Calculations on wurtzite ZnS (uniaxial strain ∥ [1-100]: -1.5%) with PET-OMAD-S+D3(BJ) (machine-learned potential) yield an energy relative to the unstrained cell of 1.253 meV/atom and a uniaxial stress, positive in tension of -1.419 GPa.
Calculations on V6ZnSb (space group Pm-3) with HSEsol+SOC yield a density of states within about 0.2 eV of the Fermi level of 1.049 states/eV per atom.
Calculations on the zirconium titanium hafnium oxide Zr2TiHfO8 (space group No. 44) with DFT-r2SCAN yield a volume of 12.1 Å³ per atom.
With DFT-HSE06, we obtain for YAgSe2 (space group P2/m) a theoretical smallest direct gap of 2.548 eV.
With PET-OMat-S (machine-learned potential), we obtain for TlPd5As (space group P4/mmm) (on the lattice of CdPd5As) (remark: without LO-TO splitting) a highest zone-center phonon frequency of 232 cm⁻¹.
With DFT (LDA), we obtain for ordered Sn0.4Ge0.2Si0.4 (space group No. 166) (+1.6% equibiaxial strain in (0001), other strain components zero) a theoretical band gap of 0.00 eV.
With DFT-PBEsol, we obtain for MgZr3N (space group Pmmm) (-2.4% uniaxial strain along [100]) a lowest optical phonon at the zone centre (negative if imaginary) of 124.8 cm⁻¹.
Calculations on PtTeO4 (space group I-4) with PET-MAD-S 1.6 (machine-learned potential) yield a bulk modulus of 34 GPa.
Calculations on GaP (space group P42/mnm) with GFN1-xTB (tight binding) yield an energy relative to the zinc blende structure of 53.10 meV/atom.
With DFT (LDA), we obtain for the magnesium niobium antimonide MgNbSb (space group No. 129) a volume of 20.7 Å³ per atom.
Calculations on the strontium niobium tin oxide Sr3NbSn2O9 (space group No. 164) (cell parameters taken from Ba3NbSn2O9) with AM05 yield a density of states within about 0.4 eV of the Fermi level of 0.132 states/eV per atom.
With r2SCAN+D3(BJ), we obtain for the indium telluride In2Te5 (space group No. 12) (uniaxial strain ∥ [010]: +1.5%) a volume of 35.0 Å³ per atom. In experiments on unstrained In2Te5 (C2/c), the volume is 35.19 Å³/atom (diffraction).